Calculated properties

| Crystal | Symmetry | System | Theory | Remark | Result | observed |
|---|---|---|---|---|---|---|
| SrCd | Pm-3m | - | PBE+D3(BJ) | - | V/N 32 Å³ per atom | volume = 32.07 Å³/atom (diffraction) |
| ZrSbS<sub>2</sub> | Pmm2 | - | PBEsol | - | calculated band gap E<sub>g</sub> 0.0 eV | - |
| TaZnB<sub>4</sub> | Pmmm | - | MACE-MPA-0 (machine-learned potential) | doubtful: it relaxed to a cell whose proportions differ from the given one's by over 8% | wavenumber of the lowest-lying optical phonon at the Brillouin zone centre (negative if imaginary) -106.0 cm-1 | - |
| wurtzite InP | P6<sub>3</sub>mc | - | PBE+rVV10L | - | harmonic average of the effective mass of holes over crystal directions 0.132 m_0 | InP (P63mc): hole mass = 0.81 m_e (nanostructure, along c, magneto-photoluminescence up to 29 T) |
| LuBiAl<sub>2</sub>O<sub>6</sub> | Fm-3m | - | PBE | without LO-TO splitting | top zone-centre optical mode 822 cm-1 | - |
| trigonal Se | - | ε<sub>biax</sub> = +3% in the (0001) plane, all other strains zero | rVV10 | - | harmonic average of the effective mass of holes over crystal directions 0.368 m_0; E<sub>strain</sub> 5.891 meV/atom; mean in-plane stress (negative in compression) 1.062 GPa | unstrained Se (trigonal, P3121): hole mass = 1.4 m_e (density-of-states) |
| ErNbO2 | R-3m | - | PBEsol | - | length of lattice vector a 3.230 Å; unit cell dimension c 15.61 Å; mass density 10.32 g cm⁻³; average nearest-neighbor distance ⟨d<sub>NN</sub>⟩ 2.260 Å | - |
| Cs<sub>2</sub>LiCoF<sub>6</sub> | P-3m1 | - | PBE+U | - | calculated band gap on the k-point mesh, which may exceed the true gap (0 if below 0.1 eV) 2.04 eV | - |
| Co6Cu | R-3m | - | PBEsol | - | calculated band gap E<sub>g</sub> 0.0 eV | - |
| ordered Ga<sub>0.5</sub>In<sub>1.5</sub>O<sub>3</sub> | Cm | - | r2SCAN | - | calculated E<sub>g</sub> (direct) 1.618 eV | - |
| fluorite-type SrCl<sub>2</sub> | - | biaxially strained by -1% in the (001) plane | PBEsol | without LO-TO splitting | top zone-centre optical mode 188 cm-1 | - |
| Bi3V3N8 | Pm | - | PET-OMat-S (machine-learned potential) | - | formation energy from the elements 0.0 eV atom⁻¹ | - |
| Mg5ZnO6 | Cmmm | +1% biaxial strain in the (001) plane, other dimensions held | PBEsol | - | wavenumber of the lowest-lying optical phonon at the Brillouin zone centre (negative if imaginary) 163.8 cm-1; mean clamped-ion dielectric constant 3.538; long-wavelength index of refraction (isotropic average) 1.881 | - |
| SrLa | R-3m | - | PET-MAD-S 1.6 (machine-learned potential) | - | Debye temperature from elastic constants 128.8 K | - |
| FeNi2O3 | P-3m1 | - | PBE | not the ground state | DOS near E<sub>F</sub> (about ±0.2 eV) 0.817 states/eV per atom; spin polarization P close to the Fermi level -51.78 %; maximum local spin moment 3.628 Bohr magnetons | - |
| NbSSe | P6<sub>3</sub>mc | - | PBE+D3(BJ) | - | K<sub>0</sub> 53 GPa | - |
| Li4AuCuSb2 | R3m | - | PBEsol | - | formation energy from the elements -0.5 eV atom⁻¹ | - |
| W<sub>4</sub>NbC<sub>5</sub> | I4/mmm | - | PW91 | - | DOS near E<sub>F</sub> (about ±0.2 eV) 0.476 states/eV per atom | - |
| CuInO<sub>2</sub> | P3m1 | biaxially strained by -1.5% in the (0001) plane | PBE | - | calculated band gap E<sub>g</sub> 0.0 eV | - |
| ordered Ge<sub>0.25</sub>Si<sub>0.75</sub> | P-6m2 | - | HSE06 | - | calculated band gap E<sub>g</sub> 0.9 eV | - |
| TiNb<sub>3</sub>Ru<sub>4</sub> | Cmmm | uniaxial [100] strain of -1% | PBEsol | - | calculated band gap E<sub>g</sub> 0.0 eV | - |
| PtAg<sub>3</sub> | Pnnm | - | EAM (force field) | - | wavenumber of the lowest-lying optical phonon at the Brillouin zone centre (negative if imaginary) 44.11 cm-1 | - |
| CuPt-ordered In<sub>0.5</sub>Ga<sub>0.5</sub>P | R3m | - | r2SCAN | - | isotropic shear modulus μ (Hill approximation) 42.99 GPa; Young's modulus E in the Hill approximation 108.4 GPa; c<sub>11</sub> 137.8 GPa; c<sub>12</sub> 45.58 GPa; c<sub>13</sub> 39.06 GPa | - |
| Rb2BiPb3 | R-3m | - | revPBE | - | wavenumber of the lowest-lying optical phonon at the Brillouin zone centre (negative if imaginary) -54.30 cm-1 | - |